Computed values

TaTiW2 (No. 216) was studied in GGA-PBEsol (remark: without LO-TO splitting), where its highest zone-center phonon frequency equals 266 cm⁻¹. Al3InN6Sc2 (No. 8) (-3% isotropic strain within the (001) plane) was studied in TPSS, where its computed smallest direct gap equals 1.991 eV. Within PET-OMat-S (machine-learned potential), ordered Mg0.5Cd0.5S (No. 156) (uniaxial strain ∥ [11-20]: +3%) is found to have an energy relative to the unstrained cell of 3.428 meV/atom and a uniaxial stress, positive in tension of 1.483 GPa. Within PW91, a sheet of GePH6F (remark: doubtful) is found to have an ionization potential of 6.54 eV. Within r²SCAN, Co7Ge6Sc4 (No. 229) is found to have a computed band gap of 0.00 eV. Within GGA-PBEsol, AlGaGe2Li2 (No. 160) is found to have an elastic constant C44 of 46.48 GPa, a Poisson's ratio (Hill average) of 0.170, a longitudinal speed of sound in a polycrystal of 5.599 km/s, a transverse speed of sound in a polycrystal of 3.532 km/s and an elastic Debye temperature of 442.4 K. Within PET-MAD-S 1.6 (machine-learned potential), GeSnO4 (P21/c) (remark: without LO-TO splitting) is found to have a highest zone-center phonon frequency of 800 cm⁻¹. Within MACE-MPA-0 (machine-learned potential), MoS8Ti2Zr (No. 12) (remark: without LO-TO splitting) is found to have a highest zone-center phonon frequency of 338 cm⁻¹. CCrNNb (No. 160) (keeping the TiNbCN lattice) was studied in GGA-PBEsol, where its mean Fermi velocity equals 4.504 10⁵ m/s and its largest spin moment on one atom equals 2.424 μB. CoFeO6Sc2 (No. 146) was studied in GGA-PBE, where its net magnetic moment equals 0.10 μB per atom. HfO4Si (No. 216) (keeping the TiSiO4 lattice) was studied in GGA-PBEsol (remark: without LO-TO splitting), where its highest zone-center phonon frequency equals 1251 cm⁻¹. As measured, unstrained HfO4Si (I41/amd) has a highest zone-centre phonon of 1018 cm⁻¹ (Raman spectroscopy). Within GGA-PBEsol, ordered Hf0.75Zr0.25C (No. 166) (uniaxial strain ∥ [0001]: -2.25%) is found to have a computed band gap of 0.00 eV. Within r²SCAN, C3GeSi2 (No. 186) (keeping the SnSi2C3 lattice) is found to have a bulk modulus of 129 GPa. Rb2MoO4 (C2/m) (+1.5% uniaxial strain along [100]) was studied in PBEsol0 (remark: doubtful: it includes the strain energy of another functional's geometry), where its energy relative to the unstrained cell equals 0.652 meV/atom. S2W (No. 14) (uniaxial strain ∥ [001]: -1%) was studied in PW91, where its density of states within about 0.4 eV of the Fermi level equals 0.253 states/eV per atom. Within GGA-PBE, MoN3W2 (No. 38) (+3% isotropic strain within the (010) plane) is found to have a volume of 10.8 Å³ per atom.